{"compound": "LuAg3Sb2S6", "space_group": "R-3", "method": "r²SCAN+rVV10", "heat of formation [eV per atom]": -0.61}
{"compound": "LiMgCd4Zn5InS12", "space_group": "P2/m", "method": "r²SCAN+rVV10", "density [g cm⁻³]": 4.12, "energy relative to competing phases [meV per atom]": 48, "cohesive energy Ec [eV per atom]": 3.31}
{"compound": "La₃ErO₆", "space_group": "R3̄, no. 148", "method": "DFT-r2SCAN", "bulk modulus [GPa]": 127}
{"compound": "Ca2N", "space_group": "Pa-3", "method": "r²SCAN+rVV10", "density [g cm⁻³]": 2.76, "cohesive energy Ec [eV per atom]": 3.66}
{"compound": "LiGdSi₂N₄", "space_group": "I4̄, no. 82", "method": "DFT-r2SCAN", "remark": "the magnetic order is undecided", "net magnetic moment μ [μ_B/atom]": 0.88}
{"compound": "Fe₂ReIn", "space_group": "Cmcm, no. 63", "method": "DFT-r2SCAN", "remark": "the magnetic order is undecided", "maximum local magnetic moment [μ_B]": 2.92, "magnetisation μ0M [T]": 1.00, "magnitude of the spin polarisation P at the Fermi energy [%]": 13, "E(lowest non-FM order) − E(FM) [meV per magnetic atom]": 0.0}
{"compound": "KY₄Th₃As₆Te₂", "space_group": "R3̄m, no. 166", "method": "DFT-r2SCAN", "heat of formation [eV per atom]": -1.68}
{"compound": "LiMgZnBeScSe5", "space_group": "Pm", "method": "DFT-r2SCAN", "mean atomic volume [Å^3/atom]": 21.2}
{"compound": "Nb₄MoC₅", "space_group": "I4/m, no. 87", "method": "DFT-r2SCAN", "shear modulus μ [GPa]": 202, "Young modulus [GPa]": 500}
{"compound": "Pd₅Tl₃", "space_group": "Cmcm, no. 63", "method": "DFT-r2SCAN", "heat of formation [eV per atom]": -0.26}
{"compound": "BaSrO2", "space_group": "R-3m", "method": "DD-RSH-CAM with spin-orbit coupling", "calculated E_gap [eV]": 5.32}
{"compound": "CsZr₄N₅", "space_group": "R3̄m, no. 166", "method": "r²SCAN+rVV10", "mean atomic volume [Å^3/atom]": 14.1}
{"compound": "Ta₄Ni₂Pt₃", "space_group": "I4/mmm, no. 139", "method": "DFT-r2SCAN", "density [g cm⁻³]": 16.95, "energy relative to competing phases [meV per atom]": 77, "cohesive energy Ec [eV per atom]": 6.96, "N(EF) [per eV per atom]": 0.75}
{"compound": "Nb₆AgBi(001) slab", "space_group": "P4/nmm, no. 129", "method": "DFT-r2SCAN", "remark": "on (001), O nearest to Bi, H to Nb", "Ea(H₂O* dissociation, r2SCAN) [eV]": 2.47, "activation barrier Ea for dissociative adsorption of H₂O(g) calculated with the r2SCAN functional [eV]": 2.35, "r2SCAN TS energy for H₂O dissociation relative to the gas-phase molecule and clean surface [eV]": 2.35}
{"compound": "ε-Cu3Sn", "space_group": "Pmmn", "method": "DFT-r2SCAN", "heat of formation [eV per atom]": 0.03, "lab value": "formation enthalpy -32.8 kJ/mol (orthorhombic Cu3Ti type)"}
{"compound": "ScNiP(210) slab", "space_group": "Pnma, no. 62", "method": "DFT-r2SCAN", "remark": "on (210), C next to Ni, H to Ni and Sc", "final-state energy for CH₄ dissociation onto adjacent sites (r2SCAN) [eV]": 0.33}
{"compound": "Li₃Mg₆HfTaO₁₂", "space_group": "F222, no. 22", "method": "DFT-r2SCAN", "density [g cm⁻³]": 5.23, "cohesive energy Ec [eV per atom]": 5.69}
{"compound": "Ru₂Pd", "space_group": "P3̄m1, no. 164", "method": "DFT-r2SCAN", "density [g cm⁻³]": 12.23, "energy relative to competing phases [meV per atom]": 54, "cohesive energy Ec [eV per atom]": 5.51, "N(EF) [per eV per atom]": 1.12}
{"compound": "Cu₄Sn₂I", "space_group": "R3̄m, no. 166", "method": "r²SCAN+rVV10", "heat of formation [eV per atom]": 0.07}
{"compound": "Y₁₆MnGa₁₅O₄₈", "space_group": "P1, no. 1", "method": "r²SCANh", "mean atomic volume [Å^3/atom]": 11.0}
{"compound": "Ba3Y4O9", "space_group": "R3", "method": "DFT-HSE06", "calculated E_gap [eV]": 5.18, "lab value": "band gap 5.59 eV (powder, diffuse reflectance)"}
{"compound": "NaHfOBr₃", "space_group": "Cmmm, no. 65", "method": "DFT-r2SCAN", "heat of formation [eV per atom]": -2.10}
{"compound": "K₂₄Ir₈O₃₃", "space_group": "Fmm2, no. 42", "method": "DFT-r2SCAN", "density [g cm⁻³]": 4.36, "energy relative to competing phases [meV per atom]": 6, "cohesive energy Ec [eV per atom]": 4.01}
{"compound": "La₃SmNi₄", "space_group": "P3m1, no. 156", "method": "DFT-r2SCAN", "bulk modulus [GPa]": 41}
{"compound": "Rh₃InAl₂", "space_group": "P4/mmm, no. 123", "method": "DFT-r2SCAN", "shear modulus μ [GPa]": 95, "Young modulus [GPa]": 245}
{"compound": "Th₃Sc₃Zr₄Pt₇Au₃Pb₇Sn₃", "space_group": "P3m1, no. 156", "method": "r²SCAN+rVV10", "bulk modulus [GPa]": 102}
{"compound": "Ag₃S", "space_group": "P3̄1m, no. 162", "method": "DFT-HSE06", "calculated E_gap [eV]": 0.00}
{"compound": "SrPtO3", "space_group": "Cmcm", "method": "DFT-r2SCAN", "shear modulus μ [GPa]": 77, "Young modulus [GPa]": 200}
{"compound": "GdAlO3 perovskite", "space_group": "Pnma", "system": "(112) surface", "method": "DFT-r2SCAN", "specific surface energy [J/m²]": 1.58}
{"compound": "TiMnAs", "space_group": "Pnma, no. 62", "method": "DFT-r2SCAN", "shear modulus μ [GPa]": 83, "Young modulus [GPa]": 200}
{"compound": "MgScTi₂CN₃", "space_group": "R3m, no. 160", "method": "DFT-r2SCAN", "shear modulus μ [GPa]": 163, "Young modulus [GPa]": 392}
{"compound": "AgCuS", "space_group": "Cmcm", "method": "DFT-r2SCAN", "density [g cm⁻³]": 6.14, "energy relative to competing phases [meV per atom]": 17, "cohesive energy Ec [eV per atom]": 3.42, "lab value": "density 6.26 g/cm³ (stromeyerite)"}